Simulation summary

At the HSEsol level, tetragonal LaCoGe3 in I4mm, no. 107 shows a lattice constant a of 4.284 Å and a lattice constant c of 9.704 Å. As measured, it has a = 4.35, c = 9.868 Å (diffraction).
At the r2SCAN+rVV10 level, K2AgIn3Se6 in C2/c shows a lattice constant a of 11.674 Å, a lattice constant b of 11.668 Å, a lattice constant c of 21.268 Å and a cell angle β of 98.10 degrees.
According to LAK, rock-salt RbI in Fm-3m, no. 225 has a lattice constant a of 7.350 Å. When RbI (Fm-3m) is measured, a = 7.34 Å (rock-salt, 298 K, powder X-ray diffraction).
At the r2SCANh level, B2 YAu shows a lattice constant a of 3.583 Å. In experiments on YAu (Pm-3m), a = 3.559 Å (diffraction).
According to LDA, cotunnite-type PbBr2 has a lattice constant a of 7.814 Å, a lattice constant b of 4.615 Å and a lattice constant c of 9.404 Å. In the lab, PbBr2 (Pnma) shows a = 8.068, b = 4.767, c = 9.466 Å (on the paper's own axes).
According to r2SCANh, D024 ZrPd3 has a lattice constant a of 5.632 Å and a lattice constant c of 9.254 Å. When ZrPd3 (P63/mmc) is measured, a = 5.612, c = 9.232 Å (D0_24).
At the PBEsol level, hexagonal TaMn2 in P63/mmc, no. 194 shows a lattice constant a of 4.747 Å and a lattice constant c of 7.813 Å. In the lab, it shows a = 4.852, c = 7.911 Å (MgZn2 type (C14)).
At the PBE level, monoclinic BaCuB2O5 in C2, no. 5 shows a lattice constant a of 6.486 Å, a lattice constant b of 9.243 Å, a lattice constant c of 4.140 Å and a cell angle β of 96.66 degrees. When BaCuB2O5 (C2) is measured, a = 6.485, b = 9.165, c = 3.971 Å (on the paper's own axes).